compound, space group, case, theory, remark, volume [Å³/atom], observed
Cu6In2BiSb, P-6m2, -, GGA-PBEsol, -, 18, -
Ta2PdS6, C2/m, +1.5% biaxial strain in the (001) plane, r2SCAN+D3(BJ), -, 20, unstrained Ta2PdS6 (C2/m): volume 19.25 Å³/atom (diffraction)
Ta8Co2AlGa, P422, -1% biaxial strain in the (001) plane, GGA-PBEsol, -, 16, -
orthorhombic BiFeO3, -, at p = 4 GPa, PET-OMat-S (machine-learned potential), not the ground state, 12, "BiFeO3 (R3c) at ambient pressure: volume 12.47 Å³/atom (295 K, diffraction)"
MoCr3Al2C2, "P3m1, No. 156", (10-10) in-plane biaxial strain of -0.5%, GGA-PBEsol, -, 11, -
Hg4Sn4PNAs6, "P1, No. 1", -, SevenNet-0+D3(BJ) (machine-learned potential), -, 26, -
Nb4Ga3, "P6/mmm, No. 191", -, LDA, -, 16, -
Mn3Se4, "P63/m, No. 176", FM, GGA-PBEsol, -, 19, -
TiGeO4, Cm, -, GGA-PBEsol, -, 11, -
K2TlPO4, "Imm2, No. 44", (001) in-plane biaxial strain of -1.5%, r²SCAN, -, 17, -
In3Ga4SbAs6, "R3m, No. 160", (0001) in-plane biaxial strain of +1%, PET-OMAD-S (machine-learned potential), -, 26, -
6H-Ba3SrTa2O9, -, -, HSE, -, 17, volume 16.35 Å³/atom (diffraction)
antifluorite Mg2C, -, uniaxial [111] strain of +1%, HSE, -, 13, -
La2Cd2Ge, "Cmcm, No. 63", -, r²SCAN, -, 28, -
MnFe3, "Pmma, No. 51", uniaxial [100] strain of +3%, PET-OMat-S (machine-learned potential), -, 11, -
Zn2SiO4 phase II, -, uniaxial [001] strain of -1%, GGA-PBEsol, -, 11, unstrained Zn2SiO4 (R-3): volume 12.42 Å³/atom (diffraction)